[r²SCAN+D4] rhombohedral germanium selenide (No. 160): volume = 23.2 Å³ per atom [measured: GeSe (Pnma): volume 22.91 Å³/atom (diffraction)]
[r2SCAN meta-GGA] orthorhombic technetium phosphide (Tc2P) (No. 62): net magnetic moment = 0.00 μB per atom